First-principles data

| Crystal | Functional | Calculated smallest valence-to-conduction band separation at the same k-point [eV] | observed |
|---|---|---|---|
| cubic spinel CuIn₅S₈ | HSE06 | 1.16 | CuIn5S8 (alloy, Fd-3m): smallest direct gap 1.62 eV (300 K, photoresponse edge of a surface barrier) |